DFT results

Al3Ga3S6Te2Se (Cm) by DFT (r2SCAN) → volume 24.3 Å³ per atom
Ta7NbPb (Imm2) by SevenNet-0 (machine-learned potential) → volume 18.7 Å³ per atom
YVSe4 (I41/a) by PET-OMAD-S (machine-learned potential) → volume 24.1 Å³ per atom
HfTiNi (Pnma) by DFT (PBEsol) → volume 16.1 Å³ per atom
IrNi5 (Cm) by DFT (PBEsol) → volume 11.2 Å³ per atom
ordered NaInAs0.5P0.5 (P-1) by hybrid DFT (HSE06) → volume 26.2 Å³ per atom
Y3RhNi (P21/m) by DFT (PBEsol) → volume 22.2 Å³ per atom
Ir5Au (P2/m) by PET-OMat-S (machine-learned potential) → volume 15.0 Å³ per atom
ScSbSe2S (Pm) by BEEF-vdW → volume 27.4 Å³ per atom
Cs8Ag3AuBi4 (C2/m) by DFT (PBEsol) → volume 42.1 Å³ per atom
ordered Mg0.5Cd0.5O (Pmmn) by MACE-MPA-0 (machine-learned potential) → volume 11.7 Å³ per atom
Ni7GaAs2 (I4/mmm) by DFT (PBEsol) → volume 12.2 Å³ per atom
Mg4HfZr3Cu3AgIn4 (R3m) by DFT (PBEsol) → volume 18.9 Å³ per atom
Zr2TiPtS8 (P2/m) by r²SCAN+rVV10 → volume 21.0 Å³ per atom
La4B2O2N3 (Cm) by DFT (PBEsol) → volume 14.4 Å³ per atom
Mg3ZnC4N8 (C2) by PET-OMat-S (machine-learned potential) → volume 14.1 Å³ per atom
RbSbF3Br (P-1) by DFT (r2SCAN) → volume 22.5 Å³ per atom [measured: volume = 22.29 Å³/atom (diffraction)]
Zr6ZnSb2 (P-62m) by DFT (PBEsol) → volume 21.3 Å³ per atom
WMo2Co2 (I4mm) by DFT (r2SCAN) → volume 13.7 Å³ per atom
NbV3As4Te4 (C2) by DFT (PBEsol) → volume 19.2 Å³ per atom
Fe2Co2Ni (R3m) by DFT (r2SCAN) → volume 11.2 Å³ per atom
Nb8Sn (I4/mmm) by DFT (PBEsol) → volume 17.9 Å³ per atom
TiCu5 (F-43m) by optB88-vdW → volume 12.9 Å³ per atom
VSeSH (Pm) by vdW-DF2 → volume 16.0 Å³ per atom